How well do first-principles methods describe MgNi2Sn (Fm-3m)?

Volume. Experiment gives 14.17 Å³/atom (diffraction). Calculations give 14.13 Å³/atom with PBEsol, 14.57 Å³/atom with SevenNet-0 (machine-learned potential), 14.26 Å³/atom with r2SCAN, 14.01 Å³/atom with SCAN, 14.1 Å³/atom with r2SCAN+rVV10, 13.59 Å³/atom with LDA, 14.75 Å³/atom with PBE, 14.42 Å³/atom with r2SCAN-L, 14.26 Å³/atom with WC, 14.6 Å³/atom with SevenNet-l3i5 (machine-learned potential), 14.14 Å³/atom with PET-OMAD-S (machine-learned potential), 14.65 Å³/atom with PET-OMat-S (machine-learned potential), 14.25 Å³/atom with HSE06 and 14.65 Å³/atom with MACE-MPA-0 (machine-learned potential).

Lattice constant a. Measurements give 6.109 Å (Cu2AlMn type (L21)). Calculations give 6.11 Å with r2SCAN, 6.092 Å with PBEsol and 6.179 Å with PBE.